First-principles data

## Ru3Ga4 (C2/m, no. 12), biaxially strained by +0.5% in the (100) plane
PBEsol results
V/N: 16 Å³ per atom

## KInSe2 (I-42d), +1% biaxial strain in the (001) plane
PBE results
V/N: 35 Å³ per atom
experiment: unstrained KInSe2 (C2/c): volume 31.17 Å³/atom (diffraction)

## MnPtSb (P-43m, no. 215)
PET-OMat-S (machine-learned potential) results
V/N: 21 Å³ per atom
experiment: MnPtSb (F-43m): volume 19.96 Å³/atom (diffraction)

## TiVGe4 (F222, no. 22), biaxially strained by -2.4% in the (001) plane
PET-OMAD-S (machine-learned potential) results
V/N: 14 Å³ per atom

## Sn3GeS2Se6 (P-3m1, no. 164), biaxially strained by -0.8% in the (0001) plane
PBE+D3(BJ) results
V/N: 24 Å³ per atom

## double perovskite Ba2MgOsO6, under 3 GPa pressure
PBEsol results
V/N: 13 Å³ per atom

## Ca2F3Cl (R3m, no. 160)
PBEsol results
V/N: 17 Å³ per atom

## PtRh2Ni3Al6 (Pmm2, no. 25)
PET-MAD-S 1.6 (machine-learned potential) results
V/N: 13 Å³ per atom

## GeSi5N8 (R-3m, no. 166)
PET-OMat-S (machine-learned potential) results
V/N: 9 Å³ per atom

## MoAg (Cmmm), +1.6% biaxial strain in the (001) plane
MACE-MPA-0 (machine-learned potential) results
V/N: 17 Å³ per atom

## lithium fluoride (Fm-3m, no. 225)
PBE results
V/N: 8 Å³ per atom
experiment: volume 8.17 Å³/atom (diffraction)

## SnSi2GeO8 (C2, no. 5)
PET-OMat-S (machine-learned potential) results
V/N: 16 Å³ per atom

## GaIn2N3 (P3m1, no. 156)
LDA results
V/N: 14 Å³ per atom

## Al2SeS (Pmn21, no. 31)
PBE results
V/N: 26 Å³ per atom

## TiSiO4 (F-43m), at 1.5 GPa
rigid-ion Morse (force field) results
V/N: 20 Å³ per atom

## Nb5VN3 (Cm, no. 8)
PET-MAD-S 1.6 (machine-learned potential) results
V/N: 13 Å³ per atom